DFT results

Formula & Space group & System & measured & Method & Remark & Result \\
\hline
Hf2Ge & I4/mcm & +0.8% biaxial strain in the (110) plane & - & DFT (r2SCAN) & - & strain energy per atom 2.178 meV per atom; average in-plane stress (tensile positive) 2.257 GPa \\
RhAu$_{8}$ & No. 139 & -3% uniaxial deformation along [001] & - & PET-OMat-S (machine-learned potential) & - & V/N 17.5 Å³/atom \\
Ta$_{5}$Al$_{3}$ & No. 140 & - & - & PET-MAD-S 1.6 (machine-learned potential) & without LO-TO splitting & top zone-centre optical mode 481 1/cm \\
YTaBi2O8 & Imm2 & - & - & DFT (PBEsol) & - & V/N 14.1 Å³/atom \\
Mo$_{2}$Co$_{3}$Si$_{4}$ & No. 44 & under biaxial strain of +2.4% in the (001) plane & - & mBEEF & - & density of electronic states g(E) within roughly 0.2 eV on either side of the Fermi level 0.715 states/eV per atom \\
AuAgBr5 & C2/m & -1.6% biaxial strain in the (100) plane & - & HSE06+D3(BJ) & doubtful: the k-mesh, or the interpolation on it, may be too coarse & density of electronic states g(E) within roughly 0.2 eV on either side of the Fermi level 0.064 states/eV per atom \\
MnCr$_{2}$Co$_{3}$ & No. 12 & - & - & DFT (r2SCAN) & - & density of electronic states g(E) within roughly 0.2 eV on either side of the Fermi level 0.901 states/eV per atom \\
Mn$_{3}$Pt$_{2}$PdNi$_{6}$ & No. 25 & - & - & SevenNet-l3i5 (machine-learned potential) & - & V/N 12.6 Å³/atom \\
Zr$_{2}$Te & No. 194 & in the Ti$_{2}$Te lattice & - & DFT (r2SCAN) & - & average nearest-neighbor distance 2.759 Å; mean bond length between the Zr site and its 6 nearest neighbours 2.829 Å \\
Ag$_{5}$Au$_{2}$ & No. 139 & - & - & EAM (force field) & - & V/N 17.0 Å³/atom \\
In$_{9}$SnBi$_{2}$ & No. 123 & (001) biaxial strain, ε$_{∥}$ = +1%, ε$_{⊥}$ = 0 & - & DFT (r2SCAN) & - & density of electronic states g(E) within roughly 0.4 eV on either side of the Fermi level 0.492 states/eV per atom \\
C$_{16}$F$_{8}$I$_{2}$ & No. 14 & at a pressure of 8 GPa & - & r2SCAN+D3(BJ)-ATM & - & CBM effective mass 2.03 m_0 \\
C$_{4}$H$_{4}$N$_{8}$O$_{2}$ & No. 14 & -1.2% uniaxial deformation along [001] & - & HSE06+D3 & - & calculated E$_{gap}$ 3.45 eV \\
SiGe$_{3}$ & No. 156 & under biaxial strain of +3% in the (0001) plane & - & DFT (r2SCAN) & - & a-axis lattice constant 4.076 Å; unit cell dimension c 12.89 Å; calculated density 4.405 g cm⁻³; average nearest-neighbor distance 2.443 Å; distance from silicon to the closest atom in its first coordination shell 2.406 Å; longest Si–X distance (X = first-shell neighbor) 2.457 Å \\
W$_{2}$B & No. 140 & - & - & r2SCAN-L & - & density of electronic states g(E) within roughly 0.2 eV on either side of the Fermi level 0.565 states/eV per atom \\
Ca$_{3}$Mn$_{2}$CoRu$_{3}$P$_{6}$ & No. 22 & - & - & DFT (PBEsol) & - & density of electronic states g(E) within roughly 0.4 eV on either side of the Fermi level 0.564 states/eV per atom \\
Fe$_{2}$Ni$_{7}$ & No. 189 & (10-10) biaxial strain, ε$_{∥}$ = +2.4%, ε$_{⊥}$ = 0 & - & EAM (force field) & - & strain energy per atom 15.14 meV per atom; average in-plane stress (tensile positive) 8.504 GPa \\
Al$_{2}$TiO$_{5}$ & No. 58 & under biaxial strain of +2% in the (010) plane & - & DFT (PBEsol) & doubtful: two programs disagree under PBEsol & strain energy per atom 7.411 meV per atom \\
NaZr$_{3}$O$_{6}$ & No. 8 & - & - & DFT (r2SCAN) & - & calculated density 5.055 g cm⁻³; average nearest-neighbor distance 2.101 Å; a-axis lattice constant 14.41 Å; lattice parameter b 3.207 Å; unit cell dimension c 5.587 Å; β angle of the conventional unit cell 92.30 degrees \\
Sc$_{5}$Cu$_{4}$Al & No. 123 & - & - & PET-OMat-S (machine-learned potential) & - & lowest zone-center optical phonon frequency (negative if imaginary) 65.19 1/cm \\
Zr$_{5}$Au$_{4}$Co & No. 123 & in the Zr$_{5}$Rh$_{4}$Co lattice & - & TASK & - & calculated E$_{gap}$ 0.00 eV \\
VNi7 & I4/mmm & - & - & SevenNet-l3i5 (machine-learned potential) & - & V/N 11.0 Å³/atom \\
Si$_{4}$Ge$_{3}$Sn & No. 25 & - & - & DFT-LDA & - & calculated E$_{gap}$ 0.26 eV \\
In$_{2}$Si$_{2}$O$_{7}$ & No. 227 & - & - & mBJ & - & calculated E$_{gap}$ 4.10 eV \\
HfZr$_{2}$TiO$_{8}$ & No. 21 & under biaxial strain of +3% in the (010) plane & - & DFT (PBEsol) & - & V/N 13.7 Å³/atom \\
Ni2AuSn4 & R-3m & at 16 GPa & Ni2AuSn4 (R-3m) at ambient pressure: a = 4.226 Å (diffraction) & DFT (r2SCAN) & - & a-axis lattice constant 4.074 Å; unit cell dimension c 25.66 Å; calculated density 10.66 g cm⁻³; average nearest-neighbor distance 2.540 Å; distance from nickel to the closest atom in its first coordination shell 2.502 Å; longest Ni–X distance (X = first-shell neighbor) 2.608 Å \\
LiYbCd & No. 187 & - & - & SCAN & - & density of electronic states g(E) within roughly 0.2 eV on either side of the Fermi level 0.673 states/eV per atom \\
V$_{6}$Ru$_{7}$ & No. 166 & -0.75% uniaxial deformation along [0001] & - & DFT (r2SCAN) & - & density of electronic states g(E) within roughly 0.4 eV on either side of the Fermi level 1.074 states/eV per atom; strain energy per atom 0.808 meV per atom; uniaxial stress (tension positive) -2.056 GPa \\
TiZnAl & P63/mmc & -2% uniaxial strain along [1-100] & - & MACE-MPA-0 (machine-learned potential) & - & strain energy per atom 4.656 meV per atom; uniaxial stress (tension positive) -5.021 GPa \\
ScTiCo$_{2}$ & No. 123 & - & - & hybrid DFT (HSE06) & doubtful & density of electronic states g(E) within roughly 0.2 eV on either side of the Fermi level 0.237 states/eV per atom; spin polarization around the Fermi energy 64.33 %; maximum site-projected spin moment 1.457 μB \\
Ti$_{6}$TaAl$_{5}$ & No. 65 & - & - & DFT (r2SCAN) & - & E$_{f}$ -0.36 eV atom⁻¹ \\
Ti$_{3}$VRu$_{2}$Si$_{4}$ & No. 38 & -1.5% uniaxial deformation along [010] & - & PBEsol+DMFT & - & largest lasting magnetic moment of any d shell in the paramagnetic regime 0.869 μB; largest instantaneous d-shell magnetic moment 2.054 μB; quasiparticle mass renormalization 1.617 \\